Computed values

With SevenNet-0 (machine-learned potential), we obtain for SrPbZr2O6 in I-42m a ΔHf of -2.9 eV atom⁻¹.
With GGA-PBE, we obtain for PbZnTe2 in P3m1 a harmonic average of the effective mass of holes over crystal directions of 0.429 m0.
With SevenNet-l3i5+D3(BJ) (machine-learned potential), we obtain for WMoS3Se in P3m1 ((0001) biaxial strain, ε = -0.5%) an atomic volume of 18 Å³ per atom.
With PBE+D3(BJ), we obtain for tetradymite-type Sb2SeTe2 ((0001) biaxial strain, ε = -1%) an atomic volume of 29 Å³ per atom. In the lab, unstrained Sb2SeTe2 (R-3m) shows a volume of 30.32 Å³/atom (302 K, diffraction).
Calculations on Sc4InN5 in R-3m ((0001) biaxial strain, ε = -2%) with MACE-MPA-0 (machine-learned potential) yield an E_strain of 14.10 meV per atom and a ⟨σ∥⟩ (tension positive) of -9.917 GPa.
Calculations on Ba2PbHfO6 in P4/mmm with MACE-MPA-0 (machine-learned potential) (remark: without LO-TO splitting) yield a maximum zone-center phonon frequency (no LO-TO splitting) of 681 cm-1.
With r²SCAN, we obtain for 2H-metallic silver ((11-20) biaxial strain, ε = +0.75%) (remark: doubtful: the k-mesh, or the interpolation on it, may be too coarse) a c lattice constant of 4.772 Å, a ⟨dNN⟩ of 2.891 Å, a distance from silver to the closest atom in its first coordination shell of 2.891 Å and a distance from silver to the furthest atom in its first coordination sphere of 2.922 Å. When unstrained Ag (2H, P63/mmc) is measured, c = 4.8 Å.
Calculations on Ba2SnTiO6 in Amm2 with GGA-PBE yield a cell parameter a of 8.139 Å, a unit-cell edge length b of 5.885 Å, a c lattice constant of 5.922 Å, a density ρ of 6.290 g/cc, a ⟨dNN⟩ of 2.145 Å and a minimum distance from Sn to any other atom of 2.082 Å.